- trigonal Na2H6PtO6 (space group P-3, No. 147), 2D sheet, 1 layer: r²SCAN+rVV10 electron affinity χ 1.50 eV
- ilmenite cadmium titanate: DFT (PBEsol) volume per atom 11.8 A^3/atom [measured: volume = 11.85 Å³/atom (diffraction)]
- cubic W3Ru (space group Pm-3n, No. 223): DFT (PBEsol) density of electronic states g(E) within roughly 0.4 eV on either side of the Fermi level 0.943 states/eV per atom
- tetragonal W2IrCo (space group P4/mmm, No. 123), nickel substituting for cobalt, 1 in 8: DFT (r2SCAN) density of electronic states g(E) within roughly 0.4 eV on either side of the Fermi level 0.509 states/eV per atom
- tetragonal Ti2Pt9Ge (space group P4/mmm, No. 123): r²SCAN+D3(BJ)-ATM density of electronic states g(E) within roughly 0.4 eV on either side of the Fermi level 0.499 states/eV per atom
- D019 Ni3Sn, silver substituting for tin, 1 in 6: DFT (PBEsol) density of electronic states g(E) within roughly 0.4 eV on either side of the Fermi level 1.156 states/eV per atom
- monoclinic Cu2Co2Al7 (space group C2/m, No. 12): DFT (PBEsol) calculated electronic band gap 0.00 eV
- trigonal CsKCd2Sb2 (space group P-3m1, No. 164), neutral antimony-on-cadmium antisite, 24-atom cell: hybrid DFT (HSE06) (remark: doubtful) net spin magnetic moment per cell 0.498 μ_B, maximum atom-resolved spin moment 0.137 μ_B